Crystal  Space group  System  Method  Mean atomic volume [Å^3/atom]  observed
MgGeTi2O6  R3  -  SevenNet-l3i5 (machine-learned potential)  11  -
Co  Fm-3m  -  DFT-r2SCAN  11  volume 11.13 Å³/atom (diffraction)
Sr3Ti2ZrO9  P4/mmm  at 2 GPa  DFT-PBE  13  -
NiO2  Fd-3m  -1% biaxial strain in the (001) plane  DFT-PBE  10  -
HfTa2C3  P-3m1  -2.4% biaxial strain in the (0001) plane  DFT-PBE  11  -
MoW3S8  Imm2  -2% biaxial strain in the (010) plane  PBE+D3(BJ)  17  -
Sr2BiTaO6  Pmm2  -  PET-OMAD-S+D3(BJ) (machine-learned potential)  16  -
ordered Hf0.5Zr0.5O2  P-4m2  -3% uniaxial strain along [001]  DFT-PBEsol  11  -
AgCu2Sb  F-43m  at 6 GPa  DFT-PBEsol  15  -
SiS2  P21/c  +1.5% biaxial strain in the (100) plane  revPBE+D3(BJ)  21  unstrained SiS2 (I-42d): volume 21.34 Å³/atom (diffraction)
TiSi  Cmmm  -  DFT-PBEsol  14  -
SrHCl  P4/nmm  -  PET-OMAD-S (machine-learned potential)  19  volume 19.55 Å³/atom (diffraction)
B3NP2  P3m1  -  GFN1-xTB (tight binding)  10  -
BaSn2PAs  P4mm  -  DFT-PBEsol  33  -
AuCuSnBi  P2/m  -  DFT-PBE  23  -
BaAl2ZrO6  I-42m  -  DFT-r2SCAN  11  -
Fe2Co3PtNi6  Pm  +1% biaxial strain in the (010) plane  DFT-PBEsol  11  -
InGaZnO4  R3m  +1% biaxial strain in the (0001) plane  DFT-PBEsol  12  -
MnFePdNi5  P4/mmm  -  AM05  11  -
MgZnW2O6  R3  -  BLYP  11  -
Pb3Zr2O7  I4/mmm  -  DFT-PBEsol  15  -
ZrTiSi2O8  P321  P321 order with 100% unlike pairs  rigid-ion Morse (force field)  20  -
AlGa5P6  Cm  -1% biaxial strain in the (100) plane  DFT-PBE  21  -
RuRhAl  I4mm  -  DFT-PBEsol  13  -
ordered Ge0.5Si0.5O2  C2  -  DFT (LDA)  15  -
Mg2ZrGeO6  R3  -  MACE-MPA-0 (machine-learned potential)  11  -
WTi2V2C5  R3m  +0.8% biaxial strain in the (0001) plane  PET-MAD-S 1.6 (machine-learned potential)  10  -
LaLu3S4  Pm-3m  -  SevenNet-0 (machine-learned potential)  21  -
Pd2RuPtSi8  Pmm2  -  PET-OMat-S (machine-learned potential)  16  -
PbTiO2S  Pmm2  at 3 GPa  DFT-PBEsol  15  -
anatase HfO2  I41/amd  -  SevenNet-l3i5 (machine-learned potential)  14  HfO2 (P21/c): volume 11.53 Å³/atom (diffraction)
ordered Hf0.4Zr0.6O2  I4/mmm  +1% biaxial strain in the (001) plane  DFT-PBE  11  -